Computed values

crystal  symmetry  system  expt.  method  remark  result
MnCu (10-10) surface  R-3m  t_film = 4.2 Å  -  PBEsol  doubtful  density of states within about 0.2 eV of the Fermi level 1.337 states/eV per atom
SbVSe4  P2/m  -  -  PBE+D3(BJ)  doubtful: the cell's symmetry or starting geometry may have kept it from a lower structure  density of states within about 0.2 eV of the Fermi level 0.590 states/eV per atom; spin polarisation near the Fermi level 43.77 %; largest spin moment on one atom 0.786 μB
PtCoO2 delafossite (11-20) surface  -  t_film = 8.4 Å  -  PBEsol  -  density of states within about 0.2 eV of the Fermi level 0.554 states/eV per atom
Si2CGe (11-20) surface  P3m1  t_film = 3.4 Å  -  PBEsol  -  density of states within about 0.2 eV of the Fermi level 0.104 states/eV per atom
WVS3Te  Pmn21  sheet, 1 layer  -  PBE+D3(BJ)  -  density of states within about 0.2 eV of the Fermi level 0.597 states/eV per atom
ordered In0.5Ga0.5  Pm-3m  -  -  PBE  -  density of states within about 0.2 eV of the Fermi level 0.409 states/eV per atom; mean Fermi velocity 14.38 10⁵ m/s
B2 CoAl  Pm-3m  (110) surface, 18.1 Å film  -  PW91  -  density of states within about 0.2 eV of the Fermi level 0.479 states/eV per atom
VPBr  P63mc  isolated sheet, 1L nanosheet  -  PBE+D3(BJ)  -  density of states within about 0.2 eV of the Fermi level 0.838 states/eV per atom; spin polarisation near the Fermi level -29.78 %; largest spin moment on one atom 0.276 μB
TiGeSi (010) surface  Fdd2  t_film = 6.4 Å  -  LDA  -  density of states within about 0.2 eV of the Fermi level 0.971 states/eV per atom
rock-salt ZrC  Fm-3m  (001) surface, 11.7 Å film  -  PBEsol  -  density of states within about 0.2 eV of the Fermi level 0.175 states/eV per atom
ThNi  -  (100) thin film, with a thickness of about 14 Å  -  r²SCAN  -  density of states within about 0.2 eV of the Fermi level 0.861 states/eV per atom
Co  Fm-3m  -  Co (cubic close-packed (fcc), nanocrystalline, Fm-3m): ordered moment = 1.8 μB (film, 21.6 nm, for Co, 300 K, SQUID magnetometry)  revPBE  -  density of states within about 0.2 eV of the Fermi level 1.119 states/eV per atom; mean Fermi velocity 3.848 10⁵ m/s; spin polarisation near the Fermi level -73.43 %; largest spin moment on one atom 1.690 μB